Simulation summary

Within B3LYP, RbTiO(AsO4) (Pna21) is found to have an ion-clamped dielectric constant of 3.27.

Within PBE, marshite (CuI) is found to have an ion-clamped dielectric constant of 6.37. In the lab, CuI (F-43m) shows an electronic permittivity of 5.5 (zincblende).

Li2GeO3 (Cmc21) was studied in B3LYP, where its ion-clamped dielectric constant equals 2.76.

BiMg2VO6 (bismuth magnesium vanadium oxide) (Pnma) was studied in r²SCANh, where its ion-clamped dielectric constant equals 3.63.

wurtzite AlN (at the r2SCAN+rVV10 geometry) was studied in r2SCAN, where its ion-clamped dielectric constant equals 4.20. Measurements on it find an electronic permittivity of 4.6.

cubic perovskite SrTiO3 was studied in RPBE, where its ion-clamped dielectric constant equals 6.30. Measurements on it find an electronic permittivity of 5.1 (cubic perovskite, single crystal, ellipsometry).

BaZnP2O7 (P-1) was studied in HSE06, where its ion-clamped dielectric constant equals 2.71.

Within PBEsol, cubic BaF2 (Fm-3m) (using the r²SCAN-relaxed structure) (remark: on the structure from r²SCAN) is found to have an ion-clamped dielectric constant of 2.39. Experiment gives it an electronic permittivity of 2.18.

Within r²SCAN+D3, Ba9SrTi10O30 (P4) is found to have an ion-clamped dielectric constant of 5.55.

Within HSE06+D3, T′-Nd2CuO4 (I4/mmm) is found to have an ion-clamped dielectric constant of 4.74.

SrGa2S4 (strontium gallium sulfide) (Fddd) was studied in r²SCANh, where its ion-clamped dielectric constant equals 4.66.

beryllonite (NaBePO4) (P21/c) was studied in HSE06, where its ion-clamped dielectric constant equals 2.38.